Simulation summary

formula	space group	case	expt.	theory	result
ordered CdSe0.2Te0.8	I4/mmm	-	-	MACE-MPA-0 (machine-learned potential)	frequency of the lowest Γ-point optical mode (negative values denote imaginary frequencies) -42.01 cm-1
ordered Zr0.5Hf0.5O2	I-4m2	-	-	HSE06@PBE	computed minimum direct band gap 6.303 eV
CaMn4O8	R-3m	-1% biaxial strain parallel to (0001)	-	PW91	magnetic moment 0.77 Bohr magnetons per atom
B20 PtAl	P2_13	-	-	MEAM (force field)	V/N 14.5 Å^3/atom
Ga2AsSb	Pmc21	+2% uniaxial strain along [100]	-	PBE	unit-cell parameter a 4.307 angstrom; unit-cell parameter b 7.256 angstrom; unit-cell parameter c 6.931 angstrom; volumetric mass density 5.153 g/cm³; mean distance to the closest neighbouring atom 2.553 angstrom; shortest As–neighbor distance in the first coordination shell 2.494 angstrom
Ga2AlB2N5	Imm2	-3.6% biaxial strain in the (001) plane	-	rVV10	unit-cell parameter a 2.824 angstrom; unit-cell parameter b 14.09 angstrom; unit-cell parameter c 4.361 angstrom; volumetric mass density 4.937 g/cm³; mean distance to the closest neighbouring atom 1.683 angstrom; shortest Ga–neighbor distance in the first coordination shell 1.909 angstrom
WSSe	R3m	pressurized to 2 GPa	WSSe (R3m): optical gap = 1.77 eV (film, 1 layer, 295 K, micro-photoluminescence peak)	HSE06@PBE	computed E_gap 1.11 eV
MgSnS2	P4mm	-	-	LDA	formation energy from the elements -0.77 eV per atom